tetragonal CsMg4PAs2 (space group No. 123), at a pressure of 3 GPa by DFT (LDA) -> computed band gap 0.82 eV
AuAlS2 (space group R-3m) by PBEsol on HSE06 bands + SOC -> mobility of holes parallel to the basal plane at room temperature 47.80 cm²/Vs, hole mobility along the c axis at room temperature 52.32 cm²/Vs, mean mobility of holes parallel to the strained plane at room temperature 47.80 cm²/Vs, 300 K hole mobility in the direction normal to the strained plane 52.32 cm²/Vs
wurtzite InAs, +1.6% axial strain along [0001] at fixed cross-section by DFT (r2SCAN) -> elastic strain energy 2.546 meV/atom, axial stress under uniaxial loading (tensile positive) 1.735 GPa
trigonal ordered Mg0.5Cd0.5S0.25Se0.75 (space group No. 156), biaxial ε∥ = +1%, (11-20) plane by WC -> cell volume per atom 26.4 Å3/atom
monoclinic ordered AlSeCl0.5Br0.5 (space group No. 8) by rVV10 -> hole eff. mass (directional harmonic avg.) 0.844 m_e, G_Hill 7.88 GPa, VRH Young's modulus 20.33 GPa, Poisson's ratio (Voigt–Reuss–Hill average) 0.290
CoTe5 (space group P2/m) by DFT (PBEsol) -> lattice parameter a 3.873 Å, b-axis length 5.878 Å, cell length c 7.414 Å, mass density 7.067 g/cm3, mean nearest-neighbour distance 2.756 Å, β angle of the conventional unit cell 104.0 deg
tetragonal MoNiSi2 (space group No. 129), at the lattice parameters of TiNiSi2 by DFT (r2SCAN) -> DOS within ~0.2 eV of EF 0.287 states/eV per atom
orthorhombic N2O (space group No. 62) by r²SCAN+D4 -> computed band gap 6.43 eV
tetragonal CaHfN2 (space group No. 122) by HSE06+BSE -> binding energy E_bind of the lowest momentum-direct exciton 0.424 eV, lowest optically allowed excitonic transition energy 3.257 eV, refractive index at λ = 589 nm from the Bethe–Salpeter equation 2.546
cubic Ca3AlN (space group No. 221) by DFT (LDA) -> computed band gap 0.00 eV
AuPt2Sn (space group P4/mmm) by DFT (PBEsol) -> cell volume per atom 16.7 Å3/atom
PdNiCl6 (space group R-3) by PBE0 (remark: not the ground state) -> cell volume per atom 20.8 Å3/atom
hexagonal BaCuSn (space group No. 187) by DFT (r2SCAN) (remark: without LO-TO splitting) -> ω_max(Γ) 184 cm⁻¹
orthorhombic MoPt2 (space group No. 71), under uniaxial strain of -0.5% in the [100] direction by DFT (r2SCAN) -> longest Mo bond length in the first coordination shell 2.796 Å, mean lateral strain ε_lat 0.139 %
trigonal ordered LiNbSe1.5S0.5 (space group No. 156) by MACE-MPA-0 (machine-learned potential) -> stiffness matrix element C44 37.19 GPa, Poisson's ratio (Voigt–Reuss–Hill average) 0.225, longitudinal sound velocity vl (polycrystalline) 4.887 km s⁻¹, vt (polycrystal) 2.910 km s⁻¹, Debye temperature derived from elastic moduli 367.1 K
tetragonal Mg2Sc2Ni (space group No. 139), (001) biaxial strain, ε∥ = +2%, ε⊥ = 0 by MACE-MPA-0 (machine-learned potential) -> lowest optical phonon frequency at Γ (imaginary shown as negative) 89.05 cm⁻¹
trigonal ordered Ga0.5Al0.5N (space group No. 156) by DFT (PBEsol) -> heat of formation -1.07 eV per atom
tetragonal Zr2TaRh (space group No. 123) by DFT (PBEsol) -> computed band gap 0.00 eV
trigonal ordered Mg0.25Cd0.75Se0.25Te0.75 (space group No. 156) by hybrid DFT (HSE06) -> lowest optical phonon frequency at Γ (imaginary shown as negative) 26.09 cm⁻¹
trigonal AlLaNi2As2 (space group No. 164) by hybrid DFT (HSE06) -> computed band gap 0.00 eV
tetragonal SrMnGe (space group No. 129), under uniaxial strain of +2% in the [001] direction by DFT (PBEsol) -> mean lateral strain ε_lat -0.313 %
trigonal LiRuF6 (space group No. 149) by DFT (r2SCAN) -> lowest optical phonon frequency at Γ (imaginary shown as negative) 127.1 cm⁻¹
tetragonal ordered Ca3Mg0.5Cd1.5In (space group No. 107) by PBEsol+D3(BJ) -> DOS within ~0.4 eV of EF 0.619 states/eV per atom
orthorhombic Ta2Cu (space group No. 69) by hybrid DFT (HSE06) -> lowest optical phonon frequency at Γ (imaginary shown as negative) 88.78 cm⁻¹
L12 TaCo3 by DFT (r2SCAN) -> cell volume per atom 11.7 Å3/atom [experimental value: volume = 12.36 Å³/atom (diffraction)]
monoclinic Ti7MnGe4 (space group No. 12), biaxial ε∥ = +1.6%, (001) plane by DFT (PBEsol) -> cell volume per atom 15.5 Å3/atom
monoclinic AsSbSeTe2 (space group No. 12) by rVV10 (remark: without LO-TO splitting) -> ω_max(Γ) 185 cm⁻¹
hexagonal BeO (space group No. 176) by hybrid DFT (HSE06) -> computed direct gap Eg,dir 8.340 eV [experimental value: BeO (wurtzite, P63mc): band gap = 10.6 eV]
orthorhombic SrAg2GeS4 (space group No. 23) by DFT (PBEsol) -> cell volume per atom 21.7 Å3/atom
cubic TiMnRhSn (space group No. 216), at the lattice parameters of TiMnRhGe by optB88-vdW -> lowest optical phonon frequency at Γ (imaginary shown as negative) 246.2 cm⁻¹
hexagonal Ti2VC (space group No. 194) by hybrid DFT (HSE06) -> DOS within ~0.2 eV of EF 0.710 states/eV per atom
orthorhombic Sr2CaMgZn2N4 (space group No. 38) by optB86b-vdW (remark: doubtful: the cell and its end members may not have kept one structure) -> energy relative to the composition-weighted average of SrCaZnN2 and SrMgZnN2 in their I4mm forms 4.258 meV/atom